crystal; space group; case; functional; result; measured
tetragonal RbTlPb₂F₆; P4mm, no. 99; -; HSEsol; net magnetic moment μ 0.00 μB/atom; -
tetragonal KCuAlF₆; P4mm, no. 99; bands: r2scan; constrained RPA (on r2SCAN's bands without spin); "cRPA Hubbard U for the frontier d bands 5.3 eV; cRPA Hund's coupling J for the frontier d bands 0.60 eV; correlation strength U/W of the frontier d bands from constrained RPA 2.58; ion-to-ion electron-transfer cost over the orbitals' spread due to hopping 3.66"; -
rhombohedral Mg₄Bi₃; R3c, no. 161; -; PBE; net magnetic moment μ 0.00 μB/atom; -
hexagonal ZnTe; P6₃/mmc, no. 194; -; PBE; "density ρ 5.24 g/cm3; energy relative to the most stable decomposition products 209 meV per atom; cohesive energy (E_coh) 2.02 eV/atom; density of states at the Fermi energy 0.07 per eV per atom"; ZnTe (F-43m): density 5.65 g/cm³, cohesive energy 2.28 eV per atom (printed per chemical bond, four bonds per atom pair)
rhombohedral Tb₂Ir₃Cu; R3̄m, no. 166; -; r2SCAN; "density ρ 15.28 g/cm3; energy relative to the most stable decomposition products 17 meV per atom; density of states at the Fermi energy 0.70 per eV per atom"; -
rhombohedral Mg₂CdF₆; R3̄, no. 148; -; r2SCAN+rVV10; E_f -3.27 eV/atom; -
monoclinic Sr₂HfSnN₄; P2/m, no. 10; -; HSE06; V/N 14.3 A^3/atom; -
trigonal HfZr₂Se₄S₂; P3̄m1, no. 164; -; r2SCAN+rVV10; V/N 24.5 A^3/atom; -
rock-salt TlBr; Fm-3m; -; r2SCAN; V/N 37.3 A^3/atom; TlBr (Pm-3m): volume 31.52 Å³/atom (diffraction)
monoclinic Sr₂Fe₄O₇N; Cc, no. 9; -; r2SCAN; "maximum local moment m_max 3.47 Bohr magnetons; μ_0M_s 0.00 T; FM stabilisation energy against the most favourable competing order -413 meV per magnetic atom"; -
Ba3Fe4CrO12; R3; -; r2SCAN+U; V/N 16.1 A^3/atom; -
monoclinic TiSnO₄; P2/c, no. 13; -; r2SCAN; net magnetic moment μ 0.00 μB/atom; -
cubic NaHfFeH₆; F4̄3m, no. 216; -; PBE; E_f -0.24 eV/atom; -
β-SeO2; Pmc21; -; r2SCAN+rVV10; "density ρ 4.41 g/cm3; energy relative to the most stable decomposition products -194 meV per atom; cohesive energy (E_coh) 3.55 eV/atom"; SeO2 (selenolite, tetragonal, P42/mbc): density 4.161 g/cm³ (299 K, X-ray diffraction)
cubic Os₂MnGe; Fm3̄m, no. 225; -; r2SCAN; "maximum local moment m_max 3.21 Bohr magnetons; μ_0M_s 0.00 T; abs(P(E_F)) 0.0 %; FM stabilisation energy against the most favourable competing order -39 meV per magnetic atom"; -
orthorhombic Mg(N₃)₂; Ama2, no. 40; start: r²SCAN; GW (G0W0@r2SCAN); calculated band gap E_g 8.41 eV; -
chalcopyrite CuInSe₂; -; -; r2SCAN; E_f -0.56 eV/atom; formation enthalpy -200 kJ/mol, or -0.52 eV/atom
orthorhombic Ni₃(AsO₄)₂; -; -; r2SCAN+U; calculated band gap E_g 3.03 eV; -
trigonal PdSb₂O₆; P3̄1m, no. 162; -; r2SCAN; E_f -1.22 eV/atom; -
tetragonal HgIn₂Se₄; I4̄, no. 82; -; r2SCAN; high-frequency dielectric constant ε_∞ (r2SCAN) 7.70; -
hexagonal KLaSi; P6₃/mmc, no. 194; -; r2SCAN; "density ρ 3.93 g/cm3; energy relative to the most stable decomposition products 223 meV per atom; cohesive energy (E_coh) 3.47 eV/atom; density of states at the Fermi energy 0.06 per eV per atom"; -
orthorhombic Cs₃K₂NaTe₃; Amm2, no. 38; -; PBE; V/N 45.1 A^3/atom; -
orthorhombic TlMn₄AsS₃; Amm2, no. 38; -; r2SCAN; E_f -0.78 eV/atom; -
Mn2FeCl7; P-1; -; r2SCAN+rVV10; E_f -1.44 eV/atom; -